Simulation summary

crystal; space group; case; method; remark; workfunction [eV]; measured
HfSeTe; P3m1; sheet, 2 layers; r²SCAN; -; 4.8; -
PdNiGaAs(010) surface; Pmn21, No. 31; 16.9 Å film; r²SCAN+rVV10; -; 5.0; -
TaC; -; (110) film, about 8 Å thick, with Zr for the outermost Ta; PBEsol; -; 3.2; -
Pd (palladium); -; (111) surface, 9.0 Å film; PBE; -; 5.2; work function 5.55 eV ((111) face)
Pt4S3Se4Te; Pm, No. 6; ultrathin sheet, 2 layers; PBE+D3(BJ); doubtful; 4.5; -
C40 chromium disilicide(0001) surface; P6222, No. 180; 4.2 Å film; r²SCAN; doubtful; 4.3; CrSi2 (P6222): work function 3.78 eV
YO; Fm-3m; (001) surface, 14.5 Å film; PBE; -; 3.1; -
FeOCl-type titanium nitride iodide; -; ultrathin sheet, 2 layers; LDA; -; 5.5; -
δ-tungsten mononitride(11-20) surface; -; 8.5 Å film; PBE; -; 4.5; WN (phase not stated): work function 5 eV
LiYGa4(11-20) surface; P-6m2, No. 187; 8.7 Å film; PBEsol; -; 4.3; -
MnFeNi2(110) surface; P4mm, No. 99; 5.2 Å film; PBE; -; 4.5; -
tetragonal diiron arsenide(100) surface; -; 5.5 Å film; r²SCAN+rVV10; -; 4.7; -
PdNiSi2(001) surface; P21/m, No. 11; 17.5 Å film; LDA; -; 4.7; -
hexagonal niobium disilicide(0001) surface; -; 4.4 Å film; PBEsol; -; 4.4; NbSi2 (P6222): work function 4.2 eV
zinc-blende indium monobismuthide(110) surface; -; 14.5 Å film; PW91; -; 4.0; -
TaMo4(010) surface; Fmmm, No. 69; 4.5 Å film; PW91; -; 4.3; -
YNi2Si2(100) surface; I4/mmm, No. 139; 4.0 Å film; r²SCAN; -; 4.3; -
W2MoSi6(100) surface; C2/m, No. 12; 11.7 Å film; r²SCAN+SOC; -; 4.5; -
CuSnO2; P4mm, No. 99; ultrathin sheet, 2 layers; PBEsol; doubtful; 5.3; -
HfWC; -; (11-20) surface slab, about 8 Å thick; LDA; -; 3.8; -
Mg4GaBi(11-20) surface; R-3m, No. 166; 9.3 Å film; PBEsol; -; 3.7; -
B2S2Te; P-3m1, No. 164; ultrathin sheet, 1 layer; PBE+D3(BJ); -; 3.6; -
CaCo2As2(101) surface; I4/mmm, No. 139; 11.0 Å film; PBEsol; -; 4.6; -
Ta2WRu(110) surface; P4/mmm, No. 123; 6.7 Å film; r²SCAN+SOC; -; 4.7; -